Simulation summary

formula & symmetry & system & experiment & theory & remark & result \\
\hline
Bi2SSe2 & R3m & sheet, 1 layer & - & DFT-LDA & - & calculated energy band gap 0.85 eV \\
CoCuAl$_{2}$ & Cmme, orthorhombic & - & - & EAM (force field) & doubtful: it relaxed to a cell whose proportions differ from the given one's by over 8% & compression modulus 93 GPa \\
Cd$_{2}$Zn$_{2}$Se$_{3}$Te & R3m, rhombohedral & (11$\bar{2}$0) facet, film thickness 6.3 Å & - & HSE06 hybrid DFT & - & ionization potential (IP) 6.03 eV \\
HfZrNbN$_{3}$ & P$\bar{6}$m2, hexagonal & neutral Zr-site vacancy, 48-site supercell & - & r2SCAN+SOC & - & electronic density of states near the Fermi level (within about 0.4 eV) 0.275 states/eV per atom \\
TaNi$_{5}$ & C2/m, monoclinic & - & - & r2SCAN meta-GGA & - & closest atom–atom distance 2.479 Å \\
LaYSb & P4/nmm, tetragonal & - & - & HISS & - & volume 31.2 Å^3/atom \\
NiCu3 & P4/mmm & (110) surface, 8.8 Å film & - & DFT-LDA & - & workfunction 5.07 eV \\
PtSe2Br2 & C2/m & sheet, 1 layer & - & rVV10 & - & EA 5.32 eV \\
Nb3Ir & Pm-3n & Ta substituting for Nb, 1 in 24 & - & HSE06 hybrid DFT & - & electronic density of states near the Fermi level (within about 0.4 eV) 0.493 states/eV per atom \\
Pt$_{2}$Pd$_{3}$ & I4/mmm, tetragonal & neutral Pd-site vacancy (next to 4 Pd and 8 Pt), 25-site supercell & - & r2SCAN meta-GGA & - & electronic density of states near the Fermi level (within about 0.4 eV) 1.492 states/eV per atom \\
Zr$_{2}$TaVNb$_{12}$ & Imm2, orthorhombic & - & - & DFT (PBEsol) & - & electronic density of states near the Fermi level (within about 0.4 eV) 1.461 states/eV per atom; Voigt–Reuss–Hill shear modulus 30.16 GPa; VRH Young's modulus 85.33 GPa; highest Γ-point phonon frequency of the simulation cell 220.3 1/cm; ΔH$_{mix}$ relative to ZrTaNb$_{6}$ (Amm2) and ZrVNb$_{6}$ (Amm2) -0.144 meV/atom; ν$_{H}$ 0.415 \\
TaAuAg & P4/nmm, tetragonal & (110) facet, film thickness 8.1 Å & - & r2SCAN+SOC & - & workfunction 4.47 eV \\
In$_{2}$Ga$_{3}$Al$_{3}$P$_{8}$ & Pm, monoclinic & Ti atom occupying an Al lattice site (site 2 of 3), 1 of 6 replaced & - & DD-r2SCANH & - & calculated ε(lowest unoccupied) − ε(highest occupied) 1.308 eV; net μ$_{spin}$ per cell 1 μ_B; max. atomic spin moment m$_{s}$ 0.818 μ_B \\
Sr2Ti2As2OF2 & I4/mmm & (100) surface, 8.0 Å film & - & DFT (PBEsol) & - & EA 2.63 eV \\
MgY$_{2}$CoC & P4/mmm, tetragonal & - & - & HSE06 hybrid DFT & - & electronic density of states near the Fermi level (within about 0.4 eV) 0.435 states/eV per atom \\
Ti8Ru3Pd & P4/mmm & neutral Ti-on-Ru antisite (site 1 of 2), 48-atom cell, from the pure elements & - & PET-MAD-S 1.6 (machine-learned potential) & - & E$_{f}$ 2.29 eV \\
Y2NiIn & P4/mmm & (110) surface, 9.6 Å film & - & MGGAC & doubtful & electronic density of states near the Fermi level (within about 0.2 eV) 0.544 states/eV per atom \\
TiNbMo$_{4}$Ru$_{2}$ & R$\bar{3}$m, rhombohedral & (11$\bar{2}$0) facet, film thickness 11.0 Å & - & r2SCAN meta-GGA & - & specific surface energy 2.53 J/m² \\
TiCoNiGa & F-43m & Hf substituting for Ti, 1 in 8 & - & r2SCAN meta-GGA & - & electronic density of states near the Fermi level (within about 0.4 eV) 0.312 states/eV per atom; spin polarization near E$_{F}$ 31.96 %; net μ$_{spin}$ per cell 15.95 μ_B; max. atomic spin moment m$_{s}$ 1.448 μ_B \\
NbMo4Cr & P4/mmm & - & - & r2SCAN meta-GGA & - & electronic density of states near the Fermi level (within about 0.2 eV) 0.617 states/eV per atom \\
Cd$_{6}$SSe$_{3}$Te$_{2}$ & Pm, monoclinic & neutral antisite Se on the Te sublattice (site 1 of 2), 24-site supercell & - & WC & - & calculated ε(lowest unoccupied) − ε(highest occupied) 0.038 eV \\
Au$_{2}$ZnAt$_{4}$ & P$\bar{4}$2m, tetragonal & In atom occupying a Zn lattice site, 1 of 4 replaced & - & r2SCAN meta-GGA & - & unit cell dimension a 6.608 Å; c lattice constant 6.220 Å; ⟨d$_{NN}$⟩ (dopant site, 4-fold coordination) 3.094 Å; volumetric strain based on volume per atom 1.828 % \\
HfNb$_{11}$ & Cmmm, orthorhombic & - & - & HSE12s & - & electronic density of states near the Fermi level (within about 0.4 eV) 1.204 states/eV per atom \\
Li$_{2}$HfTeO$_{6}$ & R3, rhombohedral & P atom occupying an O lattice site (4-fold site), 1 of 24 replaced & - & optB88-vdW & - & net μ$_{spin}$ per cell 1 μ_B; max. atomic spin moment m$_{s}$ 0.348 μ_B \\
ZrSOI$_{2}$ & P$\bar{1}$, triclinic & - & - & r2SCAN+D3(BJ) & - & calculated energy band gap 2.15 eV \\
FeIr$_{3}$Zn$_{2}$ & Cmmm, orthorhombic & neutral Zn-site vacancy (site 1 of 3), 36-site supercell & - & DFT (PBEsol) & - & electronic density of states near the Fermi level (within about 0.4 eV) 0.729 states/eV per atom; spin polarization near E$_{F}$ 25.17 %; net μ$_{spin}$ per cell 22.13 μ_B; max. atomic spin moment m$_{s}$ 2.991 μ_B \\
Sn$_{2}$Ge$_{3}$Te$_{5}$ & Cm, monoclinic & neutral Cu in an interstitial position, 40-site supercell, all Δμ = 0 relative to the elemental phases & - & HSE06 hybrid DFT & doubtful: it includes the strain energy of another functional's geometry & E$_{f}$ 1.19 eV \\
Cu3Au-type MnNi$_{3}$ & - & - & ordered moment = 3.18 μB (for Mn, ordered alloy, average Mn moment) & r2SCAN meta-GGA & - & electronic density of states near the Fermi level (within about 0.4 eV) 0.647 states/eV per atom; spin polarization near E$_{F}$ -25.71 %; max. atomic spin moment m$_{s}$ 3.621 μ_B \\
SrMg2PtSi & I4mm & (100) surface, 8.8 Å film & - & SCAN+rVV10 & doubtful: it includes the strain energy of another functional's geometry & specific surface energy 1.19 J/m² \\
RbAgZnS2 & Cmme & neutral Zn vacancy, 40-atom cell & undoped RbAgZnS2 (alloy, I4/mmm): band gap = 2.05 eV (UV-vis diffuse reflectance) & HSE06 hybrid DFT & doubtful: the moment doesn't fit the electron count, so bands are partly filled on this k-mesh & calculated largest gap near E$_{F}$ 2.730 eV; calculated ε(lowest unoccupied) − ε(highest occupied) 0.000 eV; net μ$_{spin}$ per cell 1 μ_B; max. atomic spin moment m$_{s}$ 0.060 μ_B \\
Ba$_{5}$La$_{3}$S$_{8}$ & R$\bar{3}$m, rhombohedral & Se atom occupying a S lattice site (next to 4 Ba and 2 La), 1 of 16 replaced & - & r2SCAN+D3(BJ)-ATM & - & electronic density of states near the Fermi level (within about 0.4 eV) 0.342 states/eV per atom \\
MnZnFe$_{4}$O$_{8}$ & F$\bar{4}$3m, cubic & neutral O-site vacancy (next to 3 Fe and 1 Zn), 28-site supercell, all Δμ = 0 relative to the elemental phases & - & DFT (PBEsol) & - & E$_{f}$ 3.34 eV \\